{"formula": "brizziite (sodium metaantimonate)", "xc": "MACE-MPA-0 (machine-learned potential)", "volume [Å³ per atom]": 13.4, "experimental value": "volume 12.92 Å³/atom (diffraction)"}